Calculated properties

As measured, GaTe (C2/m) has a volume of 29.94 Å³/atom (diffraction).
Q: What does optPBE-vdW give for NaCl-type GaTe?
A: The atomic volume is 26.6 Å³ per atom.

Task: estimate the revTPSS result for tetragonal Cu₃Ni [I4/mmm].
Answer: atomic volume 11.0 Å³ per atom

Task: estimate the r2SCAN+SOC result for rhombohedral Sc₂TeS [R3m] (+2% biaxial strain in the (11-20) plane).
Answer: atomic volume 21.7 Å³ per atom

Measurements on Gd2Si2O7 (P-1) find a volume of 12.29 Å³/atom (diffraction).
Q: What does BEEF-vdW give for monoclinic Gd₂Si₂O₇ [C2/m]?
A: The atomic volume is 13.9 Å³ per atom.

Task: estimate the PBEsol result for monoclinic WTiN [C2/m].
Answer: atomic volume 11.9 Å³ per atom

Q: What does GFN1-xTB (tight binding) give for rhombohedral CGe₂Si₅ [R3m]?
A: The atomic volume is 19.7 Å³ per atom.

Task: estimate the r²SCAN result for trigonal Hf₂CN₄ [P-3m1].
Answer: atomic volume 12.2 Å³ per atom

Q: What does r2SCAN50 give for CdHg3ZnS5 [R3m] (at 1 GPa)?
A: The atomic volume is 23.6 Å³ per atom.